Calculated properties

optB88-vdW, Reuss's bound, as under hydrostatic pressure predicts that orthorhombic titanium(III) oxide chloride (space group No. 59) has a bulk modulus K of 30 GPa. As measured, it has a bulk modulus of 31 GPa (orthorhombic layered oxyhalide, ambient-pressure phase, 300 K, synchrotron x-ray powder diffraction).

revPBE predicts that alpha-dilithium oxide has a bulk modulus K of 73 GPa. As measured, Li2O (Fm-3m) has a bulk modulus of 90 GPa (anti-fluorite).

PBEsol, Reuss's bound at 300 K, on the crystal relaxed again in that gives theta-copper dialuminide (space group No. 140) a bulk modulus K of 103 GPa. As measured, it has a bulk modulus of 117 GPa (powder, equation of state fit).

rev-vdW-DF2 gives Mn2Al3Si3O11(OH)3 (space group P21/m) a bulk modulus K of 137 GPa.